Task: estimate the LDA result for substitutional P on the Se site (PSe) (site 1 of 6) in NbMo3Se6Te2 (P1) (1 in 12) (remark: doubtful: it includes the strain energy of another functional's geometry).
Answer: substitutional energy 1.1 eV

Q: What does r²SCAN give for Ga substituting for Au in Ba3Au2In7 (R-3m) (16.7% Ga)?
A: The density of states within about 0.4 eV of the Fermi energy is 0.433 states/eV per atom.

Q: What does SevenNet-0 (machine-learned potential) give for CeNiSb2 (P4/nmm)?
A: The heat of formation is -0.7 eV per atom.

Q: What does rMS-RPBEl give for a CoNiTe4(010) slab (C2/m) (7.7 Å film)?
A: The work function φ is 4.5 eV.

Task: estimate the GGA-PBEsol result for the (010) surface of SrCa2Te3 (Immm) (12.8 Å film).
Answer: surface energy 0.3 J m⁻²

Q: What does r²SCAN give for Y2Pd6Sb3 (P-62m)?
A: The unit cell dimension a is 7.663 Å, the cell length c is 4.448 Å, the volumetric mass density is 8.673 g/cm^3, the mean nearest-neighbour (NN) spacing is 2.668 Å and the shortest interatomic contact is 2.546 Å.

Task: estimate the GGA-PBEsol result for a Mn3P(001) slab (Cmcm) (6.9 Å film) (remark: not the ground state; doubtful).
Answer: surface energy 2.7 J m⁻²

Q: What does r²SCAN give for a Ra2TeF2(100) slab (I4/mmm) (8.9 Å film)?
A: The mean nearest-neighbour (NN) spacing is 2.774 Å, the geometric slab thickness excluding atomic radii is 6.784 Å and the shortest interatomic contact is 2.539 Å.

Q: What does GGA-PBEsol give for neutral antisite Be on the Li sublattice (BeLi) in LiBeAs (P63mc) (72-atom cell, from the pure elements)?
A: The E_f is 3.0 eV.

Q: What does HSE give for Sn11PbSi2O16 (Pmm2)?
A: The calculated width of the largest electronic gap close to EF is 2.120 eV and the calculated occupied-unoccupied gap is 2.120 eV.

Task: estimate the r²SCAN result for InAl5As6 (C2).
Answer: unit cell dimension a 12.84 Å, length of lattice vector b 5.746 Å and cell length c 8.123 Å

Task: estimate the HSE result for substitutional Si on the B site (SiB) in AlB3N4 (P-43m) (1 in 12).
Answer: calculated width of the largest electronic gap close to EF 4.573 eV and calculated occupied-unoccupied gap 0.000 eV

Q: What does MS-PBEl give for the (10-10) surface of Cr2Al (P-3m1) (14.1 Å film)?
A: The work function φ is 3.8 eV.

Task: estimate the GGA-PBEsol result for AgBi2Se3Cl (P21/m).
Answer: unit cell dimension a 7.956 Å, length of lattice vector b 4.085 Å, cell length c 11.04 Å, volumetric mass density 7.627 g/cm^3, mean nearest-neighbour (NN) spacing 2.784 Å and conventional unit cell angle β 104.4 deg
When AgBi2Se3Cl (P21/m) is measured, a = 7.974, b = 4.107, c = 11.135 Å (X-ray diffraction, on the paper's own axes).

Q: What does optB86b-vdW give for substitutional Sn on the Al site (SnAl) in UPd5Al2 (I4/mmm) (25% Sn)?
A: The density of states within about 0.4 eV of the Fermi energy is 0.924 states/eV per atom, the spin polarisation near the Fermi level is 71.88 %, the net spin magnetisation per cell is 4.366 μ_B and the maximum atom-resolved spin moment is 2.081 μ_B.

Task: estimate the r²SCAN result for neutral antisite Al on the Ni sublattice (AlNi) in Pt3NiAl5 (P3m1) (36-atom cell).
Answer: density of states within about 0.4 eV of the Fermi energy 0.444 states/eV per atom

Q: What does HSE give for NbRuCu (I4mm)?
A: The density of states within about 0.4 eV of the Fermi energy is 0.385 states/eV per atom.

Task: estimate the PBEsol+SOC result for a NpBr3(0001) slab (P63/m) (8.7 Å film).
Answer: total magnetic moment per atom 0.9 μB/atom

Task: estimate the r²SCAN result for ordered TiW0.5Mo0.5Te4 (Pmm2).
Answer: density of states within about 0.4 eV of the Fermi energy 0.625 states/eV per atom

Task: estimate the r²SCAN result for neutral antisite Sb on the In sublattice (SbIn) in Au2AgInSb (P3m1) (30-atom cell).
Answer: average outward displacement of the defect's nearest neighbors 0.011 Å and largest atomic shift in the host crystal 0.081 Å

Q: What does LDA give for a HfNiSi3(100) slab (Cmmm) (7.7 Å film)?
A: The work function φ is 4.6 eV.

Task: estimate the MS1 result for Ca substituting for Zr (12-fold site) in Zr5Te4 (I4/m) (1 in 15) (remark: doubtful: it includes the strain energy of another functional's geometry).
Answer: substitutional energy 1.6 eV

Q: What does MACE-MPA-0 (machine-learned potential) give for substitutional Ag on the Pd site (Ag_Pd) (site 1 of 5) in MgVPd14 (P4/mmm) (1 in 28)?
A: The substitutional energy is 0.0 eV.

Q: What does HISS give for substitutional C on the N site (CN) in ordered Sc1.5Al0.5N (P63/mmc) (1 in 16)?
A: The density of states within about 0.4 eV of the Fermi energy is 0.248 states/eV per atom.